Within PBEsol, orthorhombic PtZrSi (Pnma, #62) (+2.25% biaxial strain in (001), no Poisson relaxation) is found to have a mean distance to the nearest neighbour of 2.595 Å, a shortest distance from Si to its first shell of neighbours of 2.500 Å and a longest distance from Si to its first shell of neighbours of 2.877 Å.

tetragonal Au<sub>2</sub>Ti (I4/mmm, #139) ((001)-plane biaxial strain: +1.6%) was studied in PBEsol, where its lattice constant a equals 3.468 Å, its lattice constant c equals 8.356 Å, its density equals 14.60 g/cm³, its mean distance to the nearest neighbour equals 2.779 Å and its strain normal to the (001) plane equals -1.193 %. As measured, unstrained Au2Ti (I4/mmm) has a = 3.43 Å.

rhombohedral Sn<sub>3</sub>Si<sub>7</sub> (R3m, #160) (-2.4% biaxial strain in (0001), no Poisson relaxation) was studied in PBEsol, where its lowest optical phonon at the zone centre (negative if imaginary) equals 41.44 cm⁻¹.

Within RPBE, trigonal TiTa<sub>2</sub>Sn<sub>2</sub>Se<sub>10</sub> (P3m1, #156) (remark: doubtful: it includes the strain energy of another functional's geometry) is found to have a formation energy of -0.54 eV per atom.

Within PBE+U, monoclinic Ta<sub>2</sub>Zn<sub>2</sub>MnO<sub>8</sub> (C2/c, #15) is found to have a volume of 12.0 Å³ per atom. In the lab, it shows a volume of 11.48 Å³/atom (diffraction).

CrGeO3 (R-3) was studied in LAK (remark: doubtful: it includes the strain energy of another functional's geometry), where its formation energy equals -1.87 eV per atom.

tetragonal Pt<sub>2</sub>Co<sub>3</sub>Mn<sub>3</sub> (P4mm, #99) (+2.4% axial strain along [110] at fixed cross-section) was studied in r2SCAN (remark: not the ground state), where its net magnetic moment equals 2.28 μB per atom.

willemite-II silicon nitride (I-43d, #220) ((111)-plane biaxial strain: +1.5%) was studied in PBE0@PBE, where its calculated band gap equals 6.04 eV. As measured, unstrained Si3N4 (amorphous) has a band gap of 5.0 eV (stoichiometric).

Within r2SCAN, orthorhombic SnHf<sub>3</sub>O<sub>8</sub> (C222, #21) (at the lattice parameters of Hf<sub>3</sub>TiO<sub>8</sub>) is found to have a mean electron effective mass of 0.77 electron masses.

Within PBE+D3(BJ), hexagonal NbSeTe (P6<sub>3</sub>mc, #186) is found to have a density of 7.105 g/cm³ and a mean distance to the nearest neighbour of 2.654 Å.

WMo3S8 (Pmm2) (-2.4% biaxial strain in the (010) plane) was studied in GFN1-xTB (tight binding) (remark: doubtful: it relaxed to a cell whose proportions differ from the given one's by over 8%), where its calculated smallest direct gap equals 1.562 eV.

monoclinic MgGeN<sub>2</sub> (magnesium germanium nitride) (P2<sub>1</sub>/c, #14) ((010)-plane biaxial strain: +1%) was studied in revTPSS, where its mean electron effective mass equals 0.24 electron masses.

Within AM05, LaGaAl2O6 (R3) is found to have a calculated band gap of 3.73 eV.

monoclinic Al<sub>3</sub>InN<sub>4</sub> (Cm, #8) (-3% [010] uniaxial strain) was studied in PBEsol (remark: doubtful), where its hole mass (harmonic mean over directions) equals 0.981 m_e.

Within rigid-ion Morse (force field), rhombohedral ZnMg<sub>4</sub>O<sub>5</sub> (R-3m, #166) (+3% biaxial strain in (10-10), no Poisson relaxation) is found to have an energy relative to the unstrained cell of 20.02 meV/atom and a mean in-plane stress, positive in tension of 10.49 GPa.

Fe (I4/mmm) (-1% biaxial strain in the (100) plane) was studied in PET-OMat-S (machine-learned potential), where its volume equals 10.2 Å³ per atom. When unstrained Fe (Im-3m) is measured, the volume is 11.76 Å³/atom (298 K, diffraction).

24R-silicon carbide (R3m, #160) ((0001)-plane biaxial strain: +1%) was studied in GFN1-xTB (tight binding), where its volume equals 11.5 Å³ per atom. In experiments on unstrained SiC (24-layer polytype, R3m), the volume is 10.37 Å³/atom (diffraction).

hexagonal MgAgBO<sub>3</sub> (P6<sub>3</sub>/mmc, #194) was studied in PBEsol (remark: without LO-TO splitting), where its highest zone-center phonon frequency equals 1221 cm⁻¹.

trigonal MoHfN<sub>2</sub> (P-3m1, #164) ((10-10)-plane biaxial strain: -3%) was studied in revTPSS, where its density of states within about 0.2 eV of the Fermi level equals 0.306 states/eV per atom.

Cd4SeSTe2 (P2/m) was studied in PBEsol, where its bulk modulus equals 65 GPa.

Within PBE, hexagonal PbHgLi<sub>2</sub> (P6<sub>3</sub>/mmc, #194) is found to have a formation energy of -0.20 eV per atom.

orthorhombic Al<sub>3</sub>Ag (Cmmm, #65) (+1.6% [010] uniaxial strain) was studied in PET-OMAD-S (machine-learned potential), where its volume equals 16.4 Å³ per atom.

KMnO2 (I-4, No. 82) (lattice parameters set to KCoO2 values) was studied in LDA, where its largest spin moment on one atom equals 3.268 μB.

A 2D slab of MoSSe (isotropic in-plane strain of +1%) was studied in rSCAN (remark: doubtful), where its electron affinity equals 4.10 eV.